Calculated properties

Crystal & Symmetry & Case & measured & Theory & Remark & Result \\
\hline
CaRuFeP$_2$ & I-4m2, no. 119 & - & - & SCAN & - & near-Fermi-level density of states (DOS, window half-width ≈ 0.2 eV) 0.328 states/eV per atom \\
LiFeSe2 & R-3m & - & - & r2SCAN meta-GGA & doubtful & near-Fermi-level density of states (DOS, window half-width ≈ 0.2 eV) 0.612 states/eV per atom; maximum local spin moment 3.724 μB \\
TiNbRu2Co2 & Imm2 & - & - & HSE06 hybrid DFT & - & near-Fermi-level density of states (DOS, window half-width ≈ 0.2 eV) 0.891 states/eV per atom \\
WNb$_2$S$_2$Te$_4$ & P3m1, no. 156 & - & - & r2SCAN+D3(BJ) & - & near-Fermi-level density of states (DOS, window half-width ≈ 0.2 eV) 0.877 states/eV per atom \\
SrAl$_6$ & P4/mmm, no. 123 & - & - & HSE06 hybrid DFT & - & near-Fermi-level density of states (DOS, window half-width ≈ 0.2 eV) 0.245 states/eV per atom \\
NbWPtCu & Pmm2 & at 16 GPa & - & r2SCAN meta-GGA & - & near-Fermi-level density of states (DOS, window half-width ≈ 0.2 eV) 0.612 states/eV per atom; mean Fermi velocity ⟨v$_F$⟩ 4.296 10⁵ m/s \\
CaMn$_2$Sb$_2$ & P-3m1, no. 164 & - & ordered moment 3.4 μB (for Mn, neutron diffraction) & N12 & not the ground state & near-Fermi-level density of states (DOS, window half-width ≈ 0.2 eV) 0.829 states/eV per atom; spin polarisation in the vicinity of the Fermi level -1.59 %; maximum local spin moment 2.391 μB \\
BeCu2PbTe4 & I-4 & - & - & WC & - & near-Fermi-level density of states (DOS, window half-width ≈ 0.2 eV) 0.296 states/eV per atom \\